Computed values

formula	space group	case	functional	remark	E_f [eV atom⁻¹]	observed
La2ScAlN4	R3m	-	PET-OMat-S (machine-learned potential)	-	-1.20	-
PtNi5	P2/m	-	TPSS	doubtful: it includes the strain energy of another functional's geometry	0.00	-
TaNbN2	Imm2	-	DFT (PBE)	-	-1.23	-
Cs2AuInCl6	Pmn21	-	MACE-MPA-0 (machine-learned potential)	-	-1.36	-
KZn2	Fd-3m	-	DFT (PBEsol)	-	0.23	-
BeZn2Se3	Immm	-	MACE-MPA-0 (machine-learned potential)	-	-0.35	-
NbWS4	-	2D sheet	DFT (r2SCAN)	doubtful: it includes the strain energy of another functional's geometry	-1.06	-
olivine LiMnPO4	-	-	PW91	-	-2.22	-
W2NbCN2	Pm	-	rVV10	-	-0.40	-
Mn2HfTiO6	R3	-	DFT (r2SCAN)	doubtful: it includes the strain energy of another functional's geometry	-2.92	-
ZnAu2Sb2	I4/mmm	-	r2SCAN+SOC	doubtful: it includes the strain energy of another functional's geometry	0.25	-
Al3PAs2	P3m1	-	PET-MAD-S 1.6+D3(BJ) (machine-learned potential)	-	-0.63	-
Hf3Zr3RuN7	I4mm	-	DFT (PBE)	-	-1.44	-
ZrSSe	P3m1	-	DFT (PBE)	doubtful: it includes the strain energy of another functional's geometry	-1.44	-
W2S3Se	P3m1	-	MACE-MPA-0 (machine-learned potential)	doubtful: it includes the strain energy of another functional's geometry	-0.72	-
TiNiSi4	R-3m	-	DFT (r2SCAN)	doubtful: it includes the strain energy of another functional's geometry	-0.34	-
γ-TiCu	-	-	DFT (PBEsol)	doubtful: it includes the strain energy of another functional's geometry	-0.14	formation enthalpy -22.25 kJ/mol (calorimetry)
W3MoSe8	Cmcm	-	LAK	doubtful: it includes the strain energy of another functional's geometry	-0.51	-
Hf3Ti5Si8	Pm	-	PET-MAD-S 1.6 (machine-learned potential)	-	-0.81	-
TaMoRu3Co3	P4mm	-	SCAN	doubtful: it includes the strain energy of another functional's geometry	-0.02	-
VWC2	Pmm2	-	PET-MAD-S 1.6 (machine-learned potential)	-	-0.30	-
HfMoSe2Te2	-	2D sheet	WC	doubtful: it includes the strain energy of another functional's geometry	-0.58	-
SrZn2N2	P-3m1	-	PET-OMAD-S (machine-learned potential)	-	-0.40	-
La2BiAlO6	I4/m	-	BLYP	doubtful: it includes the strain energy of another functional's geometry	-2.72	-
Mg6S5Se	P3m1	-	MACE-MPA-0 (machine-learned potential)	-	-1.39	-
La2CuVS6	Fm-3m	-	SevenNet-0 (machine-learned potential)	-	-1.19	-
InAuSe	P4/mmm	-	optB86b-vdW	doubtful: it includes the strain energy of another functional's geometry	0.16	-
GaS	R3m	-	revTPSS	doubtful: it includes the strain energy of another functional's geometry	-0.64	GaS (P63/mmc): formation enthalpy -50 kcal/mol (298 K)
ReRu	P-3m1	-	LAK	doubtful: it includes the strain energy of another functional's geometry	-0.04	-
CuSe	Pmmn	-	DFT (LDA)	-	-0.01	CuSe (P63/mmc): formation enthalpy -39.5 kJ/mol (298 K)
AuAg8In2Sb	Amm2	-	DFT (PBEsol)	-	0.00	-
AlGa3O6	R3	-	DFT (r2SCAN)	-	-2.37	-